First-principles data

We ran DD-r2SCANH on a neutral indium vacancy (V_In) in In₂STe₂ [#8] (periodic cell with 35 atoms) (remark: doubtful: the cell, or its vacuum, may be too small for this result) and found that its computed widest gap near the Fermi level is 1.215 eV and its computed gap between filled and empty levels is 0.805 eV.
We ran HSE06 on the (101) surface of Sc4AgZn [P4/mmm] (9.4 Å film) and found that its density of states within about 0.2 eV of the Fermi level is 0.931 states/eV per atom.
When a nitrogen dopant on an oxygen site (N_O) in ZnCa₃O [#166] (1/7 substitution) is calculated with LDA (remark: doubtful: it includes the strain energy of another functional's geometry), the substitution energy is 3.30 eV.
We ran PBEsol on MgZr3Rh4 [R-3m] and found that its density of states within about 0.4 eV of the Fermi level is 0.776 states/eV per atom.
We ran optB88-vdW on a gallium dopant on a tin site (Ga_Sn) in Sn₃Pd₂RuMg₃ [#189] (1/9 substitution) (remark: doubtful: it includes the strain energy of another functional's geometry) and found that its substitution energy is -0.18 eV.
We ran r2SCAN+SOC on Ta substituting for Y (20-fold site) in YCuAl2 [C2/m] (1 in 9) (remark: doubtful: it includes the strain energy of another functional's geometry) and found that its substitution energy is 2.85 eV.
Experiment gives bulk As (grey amorphous) a band gap of 1.2 eV (300 K). When a two-dimensional crystal of arsenic [#164] (1L nanosheet) is calculated with HSE06+D3(BJ), the computed band gap is 2.32 eV.
When a neutral boron interstitial defect (Bᵢ) in AgPd₁₄Cr [#123] (periodic cell with 32 atoms) is calculated with PBEsol, the largest shift of a host atom is 0.090 Å.
When a (112̄0) slab of Ga₂Pd₄LaCa [#187] (thickness t = 4.4 Å) is calculated with HSE06, the computed band gap is 0.00 eV.
We ran LDA on the (001) surface of Sr5Ga2 [C2/c] (8.1 Å film) and found that its computed band gap is 0.00 eV.
When a (112̄0) slab of AlGaSe₃ [#161] (thickness t = 9.7 Å) is calculated with r²SCAN (remark: doubtful: it includes the strain energy of another functional's geometry), the surface energy is 0.19 J/m².
We ran GFN1-xTB (tight binding) on CSi₃ [#59] and found that its volume is 16.1 Å³ per atom.
As measured, bulk Li2O (Fm-3m) has a band gap of 8.0 eV (single crystal). We ran HISS on a (311) slab of antifluorite lithium oxide (thickness t = 13.8 Å) and found that its computed band gap is 4.58 eV.
We ran r²SCAN on an arsenic dopant on a nitrogen site (As_N) in Cd₂RuC₆N₆ [#162] (1/18 substitution) (remark: doubtful: the cell isn't fully relaxed) and found that its substitution energy is 3.29 eV.
Experimentally, Ba2NbN3 (C2/c) has a = 6.132 Å (diffraction, on the paper's own axes). When Ba2NbN3 [C2/c] is calculated with HSE06, the lattice constant a is 6.166 Å, the lattice constant b is 11.79 Å, the lattice constant c is 13.24 Å, the density is 5.653 g/cm³, the mean distance to the nearest neighbour is 2.199 Å and the β of the conventional cell is 91.36 °.
When a neutral magnesium vacancy (V_Mg) (site 3 of 3) in Sc₃Mg₅ [#65] (periodic cell with 32 atoms) is calculated with v2-sregTM, the density of states within about 0.4 eV of the Fermi level is 0.939 states/eV per atom.
We ran MACE-MPA-0 (machine-learned potential) on WMo₂TaSe₈ [#25] (remark: doubtful: it includes the strain energy of another functional's geometry) and found that its formation energy is -0.66 eV per atom.
We ran r²SCAN on a neutral Mo vacancy (site 1 of 2) in Mo2Ru3Co3 [P-6m2] (24-atom cell, from the pure elements) (remark: doubtful: the cells may be in different spin or electronic states, so their differences needn't come from the stated change) and found that its formation energy is 2.35 eV.
We ran PBEsol on a chlorine dopant on an oxygen site (Cl_O) (next to 4 Ba and 2 La) in LaBa₃O₄ [#2] (1/16 substitution) and found that its density of states within about 0.4 eV of the Fermi level is 0.270 states/eV per atom.
When a (100) slab of Pb₂AcNaS₄ [#139] (thickness t = 8.9 Å) is calculated with BEEF-vdW, the electron affinity is 3.37 eV.
When Au₃AgCs₆I₂ [#5] is calculated with WC, the hole mass (harmonic mean over directions) is 2.526 m_e.
When Sc₆GeSe₂S₃ [#12] is calculated with PBEsol, the formation energy is -1.74 eV per atom.
We ran r2SCAN+SOC on Hf substituting for Ta in TaNb2Ge6 [C222] (1 in 4) (remark: doubtful: it includes the strain energy of another functional's geometry) and found that its substitution energy is -0.73 eV.
We ran PET-OMat-S (machine-learned potential) on In₄Ni₄Ca₃ [#217] and found that its formation energy is -0.32 eV per atom.